Calculated properties

Q: What does PBE give for HfZrO4 (P-4m2) (-0.8% uniaxial strain along [110])?
A: The calculated minimum direct energy gap is 4.460 eV.

Task: estimate the LDA result for Sc2AlIn3N6 (P1, no. 1) (under biaxial strain of +1.5% in the (010) plane).
Answer: calculated minimum direct energy gap 1.591 eV

Task: estimate the HSE06 result for La4LuSc3O12 (P-1, no. 2).
Answer: calculated minimum direct energy gap 5.857 eV

Q: What does HSE06 give for 2H β-gallium selenide?
A: The calculated minimum direct energy gap is 1.751 eV.
As measured, it has a smallest direct gap of 1.97 eV (powder, diffuse reflectance).

Task: estimate the PBE0@PBE result for ordered Si1.5Ge1.5N4 (Pm, no. 6) (under biaxial strain of -1.5% in the (001) plane).
Answer: calculated minimum direct energy gap 5.726 eV

Task: estimate the HSE06@PBE result for In2GaAlO6 (R3, no. 146) (uniaxial strain ∥ [1-100]: -2.25%, transverse dimensions constant).
Answer: calculated minimum direct energy gap 3.932 eV

Q: What does LDA give for SnGe7Se5Te3 (Pm, no. 6) (under biaxial strain of +3% in the (001) plane)?
A: The calculated minimum direct energy gap is 0.614 eV.

Q: What does HSE06 give for Na2PtO2 (Immm, no. 71) (under uniaxial strain of +0.5% in the [001] direction)?
A: The calculated minimum direct energy gap is 3.299 eV.